DFT results

LiPd$_2$Sn (space group Fm$\bar{3}$m) by DFT-r2SCAN → average Bader charge of Li 0.86 e, average Bader charge of Pd -0.69 e, average Bader charge of Sn 0.52 e
Mg$_2$GaAl (space group P4/mmm) by DFT-r2SCAN → elastic stiffness C11 105 GPa, elastic stiffness C12 24.5 GPa, elastic stiffness C13 37.1 GPa, elastic stiffness C33 110 GPa, elastic stiffness C44 31.3 GPa, elastic stiffness C66 33.5 GPa
C$_{10}$H$_8$CdN$_2$O$_2$S$_2$ (space group P2$_1$/c) by r2SCAN+rVV10 → size of the S NMR quadrupolar coupling C$_Q$ 32.9 MHz, position of the highest-frequency peak in the sulfur NQR spectrum 17.0 MHz
Ca$_2$RuRhGe$_2$ (space group P$\bar{4}$m2) by DFT-r2SCAN → average interband ε₂ between 800 and 2500 nm 16
La$_2$PdGe$_2$ (space group C2/m) by DFT-r2SCAN → Ge 4s PDOS per atom integrated over occupied states 1.4, normalized first moment of the occupied Ge 4s projected density of states about E$_F$ -8.49 eV, Ge 4p PDOS per atom integrated over occupied states 2.9, normalized first moment of the occupied Ge 4p projected density of states about E$_F$ -2.31 eV
Hf$_2$Ti$_3$TaN$_6$ (space group C2/m) by DFT-r2SCAN → elastic stiffness C11 505 GPa, elastic stiffness C12 156 GPa, elastic stiffness C13 199 GPa, elastic stiffness C22 486 GPa, elastic stiffness C23 197 GPa, elastic stiffness C33 480 GPa
scheelite-type CaMoO$_4$ by r2SCAN with spin–orbit coupling → SOC-corrected r2SCAN band gap 3.80 eV; vs measured: band gap 3.79 eV (tetragonal scheelite, powder, UV-vis diffuse reflectance)
Ca$_3$Au$_4$Ga$_4$ (space group Immm) by DFT-r2SCAN → DOS at E$_F$ with SOC 0.40 per eV per atom
La$_2$Zn$_4$SnGe$_3$ (space group P$\bar{4}$m2) by DFT-r2SCAN → mean atomic volume 20.8 A^3/atom
MgNb3S6 (space group P6322) by DFT-r2SCAN → mean Bader basin volume V$_{Bader}$ of Mg 5.6 Å3, mean Bader basin volume V$_{Bader}$ of Nb 13.1 Å3, mean Bader basin volume V$_{Bader}$ of S 24.0 Å3
Ra$_2$SnO$_4$ (space group I4/mmm), 119Sn Mössbauer effect by DFT-r2SCAN → δ$_{IS}$ (Sn, rel. to CaSnO$_3$ or SnO$_2$) 0.27 mm/s, QS(Sn) 1.02 mm/s, principal EFG component V$_{zz}$ at the Sn site -12.3 ×10²¹ V/m², Sn quadrupolar asymmetry parameter η$_Q$ 0.00
K$_2$NaMnF$_6$ (space group I4/mmm) by r2SCAN+U → valence-band separation E$_{v1}$ − E$_{v2}$ within the VBM spin channel 1.81 eV, energy distance to the opposite-spin VBM 2.30 eV
C$_{12}$H$_{12}$BrPS (space group P$\bar{1}$) by r2SCAN+rVV10 → Br 4p PDOS per atom integrated over occupied states 5.0, bromine 4p band centre (filled states only, valence band top at zero) -2.82 eV
Ti$_4$PdZn (space group P4/mmm) by DFT-r2SCAN → reflectance at a wavelength of 450 nm 54 %, reflectance at a wavelength of 550 nm 61 %, reflectance at a wavelength of 633 nm 59 %, reflectance at a wavelength of 650 nm 59 %
BaSr$_2$CaS$_4$ (space group P2/m) by r2SCAN+rVV10 → G 33.9 GPa, Young's modulus 84.0 GPa, Poisson's ratio ν 0.24, crystal density 3.62 g cm⁻³, incompressibility K 53.6 GPa, A^U 0.61
Sc5Ga (space group Cmmm) by DFT-r2SCAN → mean atomic volume 22.5 A^3/atom
HfZr$_2$Ni$_4$Bi$_2$Sb$_2$ (space group I$\bar{4}$2m) by DFT-r2SCAN → mean atomic volume 20.6 A^3/atom
Sr2MgZn2Sn2(PO4)4 (space group P1) by DFT-r2SCAN → G 27.1 GPa, Young's modulus 68.2 GPa, Poisson's ratio ν 0.26, crystal density 4.02 g cm⁻³, incompressibility K 46.2 GPa, A^U 0.41
C$_5$H$_3$ClCuNS (space group P2$_1$/c) by r2SCAN+rVV10 → energy above the convex hull 314 meV/atom, atomization energy per atom 4.93 eV per atom, crystal density 2.44 g cm⁻³
Y4RuIr (space group C2/c) by DFT-r2SCAN → principal EFG component V$_{zz}$ at the Ru site -14.7 ×10²¹ V/m², Ru quadrupolar asymmetry parameter η$_Q$ 0.16, size of the Ru NMR quadrupolar coupling C$_Q$ 164 MHz, position of the highest-frequency peak in the ruthenium NQR spectrum 48.9 MHz
Mn2Pd4GaSn (space group R-3m) by DFT-r2SCAN → manganese 3d density of states at the Fermi energy per eV per manganese atom 0.26, palladium 4d density of states at the Fermi energy per eV per palladium atom 0.20, gallium 4s density of states at the Fermi energy per eV per gallium atom 0.059, gallium 4p density of states at the Fermi energy per eV per gallium atom 0.44, tin 5s density of states at the Fermi energy per eV per tin atom 0.068, tin 5p density of states at the Fermi energy per eV per tin atom 0.41
Ag$_5$(PO$_4$)Se (space group P4/nmm) by DFT-r2SCAN → linear pressure coefficient of E$_g$ -8.0 meV/GPa, calculated bandgap volume deformation potential α$_V$ 0.55 eV, calculated dE_g^dir/d ln V -0.41 eV, incompressibility K 69.7 GPa
NaLu(CO$_3$)$_2$ (space group C2/c) by DFT-r2SCAN → principal EFG component V$_{zz}$ at the Na site -0.74 ×10²¹ V/m², Na quadrupolar asymmetry parameter η$_Q$ 0.86, size of the Na NMR quadrupolar coupling C$_Q$ 1.87 MHz, position of the highest-frequency peak in the sodium NQR spectrum 1.05 MHz, principal EFG component V$_{zz}$ at the Lu site 8.74 ×10²¹ V/m², Lu quadrupolar asymmetry parameter η$_Q$ 0.54
Ba$_5$Pt$_5$Zn$_2$ (space group C2/m) by DFT-r2SCAN → absorption cross section per unit volume of a small sphere in water from 400 to 700 nm 16 μm²/μm³, absorption cross section per unit volume of a small sphere in water from 700 to 1350 nm 6.9 μm²/μm³